Computed values

* ordered Ga0.25Al0.75N (space group Cm): MACE-MPA-0 (machine-learned potential) formation energy per atom -1.23 eV atom⁻¹
* (010)-oriented CoWP surface (space group Pnma), 3.8 Å film: PET-OMat-S (machine-learned potential) specific surface energy 2.25 J/m^2
* BeO (space group P42/mnm), (001) surface, 8.1 Å film: r2SCAN meta-GGA specific surface energy 1.95 J/m^2
* Co2Ag2SiGe3 (space group Pm): DFT (PBEsol) crystallographic density D_x 8.121 g/cc, avg. NN distance r_NN 2.378 Å, unit cell dimension a 5.483 Å, unit cell dimension b 3.420 Å, unit-cell parameter c 6.320 Å, conventional unit cell angle β 90.28 deg
* Mn2SbPSe6 (space group R3): rVV10 cell volume per atom 24.3 A^3/atom
* ScTaC2 (space group R-3m), neutral carbon self-interstitial (C_i), 28-atom cell, from the pure elements: SevenNet-l3i5 (machine-learned potential) E_f 3.28 eV
* TiCrC2 (space group R-3m): SevenNet-l3i5 (machine-learned potential) (remark: without LO-TO splitting) highest phonon wavenumber at q = 0 (without LO–TO splitting) 641 1/cm
* ZnO (space group F-43m): AM05 cell volume per atom 11.9 A^3/atom [lab value: ZnO (P63mc): volume 11.90 Å³/atom (293 K, diffraction)]
* HfZrTiN3 (space group Imm2), (010) surface, 8.9 Å film: PET-OMAD-S (machine-learned potential) specific surface energy 1.36 J/m^2
* GeCr2SiSe6, In substituting for Si in a sheet, 1 in 4: DFT (PBE) (remark: doubtful) VBM depth below vacuum 5.48 eV
* TiNb3C2N2 (space group P3m1), niobium-site hafnium (Hf_Nb) (site 5 of 6), 16.7% Hf: r2SCAN meta-GGA unit cell dimension a 3.015 Å, unit-cell parameter c 22.60 Å, average nearest-neighbor distance at the 6-coordinate dopant site 2.294 Å, volume change per atom 1.238 %
* (010)-oriented Sn2Sb2Se5 surface (space group Cm), 5.9 Å film: HSEsol computed direct gap E_g,dir 1.802 eV
* beta-GaAlO3, oxygen-site chlorine (Cl_O) (next to 3 Al and 1 Ga), 16.7% Cl: vdW-DF-C09 (remark: doubtful: the k-mesh, or the interpolation on it, may be too coarse) net μ_spin per cell 0.110 μ_B, maximum local spin moment 0.071 μ_B
* (100)-oriented rutile IrO2 surface, 4.5 Å film: DFT (PBE) N(E) within ~0.2 eV of E_F 0.945 states/eV per atom
* YHfCoNi (space group Pmc21), (010) surface, 5.1 Å film: DFT (PBE) specific surface energy 1.42 J/m^2
* ordered BiSbS1.5Te0.5Se (space group Pm): HSE06+D3(BJ) computed band gap 0.74 eV
* (0001)-oriented Li3Bi surface (space group P63/mmc), 16.9 Å film: SCAN VBM depth below vacuum 3.07 eV [lab value: Li3Bi (Fm-3m): ionisation energy 3.6 eV (photoemissive threshold)]
* WMoSi4, (100) film, about 8 Å thick ({001} on the underlying tetragonal axes), with Ge for the outermost Si: RPBE WF 4.31 eV
* TiNbAlC (space group P-3m1), aluminum-site zinc (Zn_Al), 25% Zn: DFT-LDA N(E) within ~0.4 eV of E_F 0.410 states/eV per atom
* SnSi5C6 (space group P3m1), neutral Si vacancy (site 1 of 5), 36-atom cell, from the pure elements: vdW-DF (remark: doubtful: it includes the strain energy of another functional's geometry) E_f 6.78 eV
* (100)-oriented ordered Sn0.25Ge0.75 surface (space group Pmn21), 4.2 Å film, hydrogen-capped: DFT-LDA VBM depth below vacuum 5.47 eV
* ZrSn2S6 (space group C2/m), ultrathin sheet, 2 layers: DFT-LDA VBM depth below vacuum 6.77 eV
* orthorhombic PtSi (space group Pnma), (010) surface, 3.6 Å film: DFT (PBE) (remark: doubtful) N(E) within ~0.4 eV of E_F 0.539 states/eV per atom
* orthorhombic MnCoSi: DFT (PBEsol) formation energy per atom -0.46 eV atom⁻¹
* Cu3Se2 (space group P-421m), (100) surface, 6.2 Å film: DFT (PBEsol) avg. NN distance r_NN 2.322 Å, film thickness t from the outermost nuclear positions 5.953 Å, minimum atomic pair distance r_min 2.301 Å
* Ni4SiGeO8 (space group F-43m): MACE-MPA-0 (machine-learned potential) cell volume per atom 10.0 A^3/atom
* CdPbSSe (space group R3m), (11-20) surface, 8.1 Å film: DFT (PBE) electron affinity (EA) 3.41 eV
* ordered Sc0.6In0.4N (space group C2/m): HSE06 hybrid DFT computed band gap 2.56 eV
* MoSSe (space group P3m1), neutral missing selenium atom (v_Se) (site 1 of 4), 36-atom cell, from the pure elements: MACE-MPA-0+D3(BJ) (machine-learned potential) E_f 2.63 eV
* MnFe6Co (space group Amm2), neutral cobalt on the iron site (Co_Fe) (site 4 of 4), 32-atom cell: DFT (PBEsol) mean outward displacement of first-shell atoms from the defect site -0.002 Å, maximum host-atom displacement 0.010 Å
* (11-20)-oriented Al2CS surface (space group P3m1), 5.2 Å film: DFT (PBEsol) VBM depth below vacuum 4.58 eV
* TiMoC (space group P3m1), B substituting for C, 1 in 9: vdW-DF (remark: doubtful: it includes the strain energy of another functional's geometry) ΔE_sub 0.77 eV